First-principles data

[DFT (PBEsol)] Sr2CaInN (space group P4/mmm): V/N = 26.8 Å^3/atom
[r2SCAN meta-GGA] Ba2Lu2O5 (space group P4/mmm), (001) plane strained biaxially by +3%, remaining dimensions unchanged: lowest optical phonon frequency at Γ (imaginary shown as negative) = -41.45 cm-1, ⟨ε∞⟩ = 3.957, long-wavelength refractive index n∞ averaged over polarisation directions = 1.989, Δn (ne − no) = 0.033
[DFT (PBEsol)] Mg2Zn3Se3Te2 (space group Cm): V/N = 26.1 Å^3/atom
[DFT (PBEsol)] Ba2CuZn (space group R3m) (remark: without LO-TO splitting): highest Γ-point phonon frequency = 150 cm-1
[r2SCAN+D3(BJ)] ZnBiI (space group Cmcm), +0.8% axial strain in the [001] direction: strain energy Es = 0.273 meV/atom, uniaxial stress (tension positive) = 0.305 GPa
[HSE06 hybrid DFT] BiNbO4 (space group P2/c), using the InNbO4 cell parameters: lowest optical phonon frequency at Γ (imaginary shown as negative) = 85.18 cm-1
[DFT (PBEsol)] Ni3CuAl2 (space group P3m1): theoretical density = 6.786 g/cm³, mean distance to the closest neighbouring atom = 2.424 angstrom, lattice parameter along the a axis = 2.633 angstrom, lattice parameter c = 11.97 angstrom, average Ni-site bond length (12 nearest neighbors) = 2.542 angstrom
[DFT (PBEsol)] TaMoN (space group P4/nmm): resistivity ρ at 300 K = 11.4 μΩ-cm
[DFT (PBEsol)] Pd2Mg3 (space group P-3m1): C33 = 138.6 GPa, C44 = 30.85 GPa, νH = 0.315, aggregate compressional wave velocity VP = 4.784 km/s, shear sound speed (polycrystalline) = 2.485 km/s, Debye temperature derived from elastic moduli = 313.2 K
[HISS] Ga4AlAs3N2 (space group C2): V/N = 16.9 Å^3/atom
[PET-OMat-S (machine-learned potential)] ZrTaFeAl3 (space group R3m): K0 = 134 GPa
[r2SCAN meta-GGA] Ca2CdO3 (space group Immm): formation enthalpy = -2.60 eV atom⁻¹
[WC] InGeSb (space group P213): N(E) within ~0.4 eV of EF = 0.593 states/eV per atom
[PET-OMat-S (machine-learned potential)] Y2In (space group P63/mmc), uniaxial [1-100] strain of +2.4%, laterally clamped (remark: without LO-TO splitting): highest Γ-point phonon frequency = 151 cm-1
[DFT (PBEsol)] CuIn (space group C2/m): EPC constant λ = 0.342, electronic mean free path at T = 300 K = 18.40 nm
[r2SCAN meta-GGA] ZrVW (space group Imma): EPC constant λ = 0.450, electronic mean free path at T = 300 K = 3.322 nm
[PET-MAD-S 1.6 (machine-learned potential)] Ti3Mo3IrAl (space group R3): lowest optical phonon frequency at Γ (imaginary shown as negative) = 125.0 cm-1
[r2SCAN meta-GGA] AuInAg2 (space group P4mm): N(E) within ~0.2 eV of EF = 0.322 states/eV per atom
[r2SCAN meta-GGA] RbBrF6 (space group R-3m), +1.5% biaxial strain parallel to (10-10): V/N = 16.8 Å^3/atom
[vdW-DF2] Cu4SnPbSe6 (space group Cm): formation enthalpy = -0.29 eV atom⁻¹
[r2SCAN meta-GGA] Ni7Hg (space group Fm-3m) (remark: without LO-TO splitting): highest Γ-point phonon frequency = 299 cm-1
[OFR2] CoNi3 (space group R-3m): N(E) within ~0.2 eV of EF = 1.175 states/eV per atom, average Fermi velocity = 3.072 10⁵ m/s, near-EF spin polarization = -73.12 %, largest local magnetic moment (spin contribution) = 1.733 μB; vs experiment: CoNi3 (Fm-3m): ordered moment = 1.9 μB (for Co, neutron diffraction)
[r2SCAN+SOC] In2AlGaS4 (space group Cm), -0.5% biaxial strain parallel to (010): V/N = 23.8 Å^3/atom
[RPA@r2SCAN] TiMnRhGe (space group F-43m): formation enthalpy = -0.61 eV atom⁻¹
[HSE06 hybrid DFT] TaZnAl (space group P4/nmm), using the TaAuAl cell parameters: theoretical band gap = 0.00 eV
[PET-MAD-S 1.6+D3(BJ) (machine-learned potential)] CaIrO3-type MgGeO3, -1% biaxial strain parallel to (010): V/N = 8.9 Å^3/atom; vs experiment: unstrained MgGeO3 (C2/c): volume = 10.88 Å³/atom (293 K, diffraction)
[r2SCAN meta-GGA] MnFe2Al (space group Fm-3m), using the MnFe2Ga cell parameters: N(E) within ~0.2 eV of EF = 0.912 states/eV per atom, average Fermi velocity = 2.657 10⁵ m/s, near-EF spin polarization = -46.15 %, largest local magnetic moment (spin contribution) = 2.715 μB
[r2SCAN-L] TiSnO4 (space group I41md): V/N = 11.4 Å^3/atom
[PET-OMat-S (machine-learned potential)] Ta2Ru3VN6 (space group P-6m2): formation enthalpy = -0.06 eV atom⁻¹
[DFT (PBEsol)] CsBe4As3 (space group P4/mmm): Debye temperature derived from elastic moduli = 356.7 K
[AM05] GaAlP2 (space group I-42d): structural energy difference relative to the R3m form = 0.35 meV/atom
[PET-OMAD-S (machine-learned potential)] Mg5S4Se (space group I4/mmm): lowest optical phonon frequency at Γ (imaginary shown as negative) = 74.72 cm-1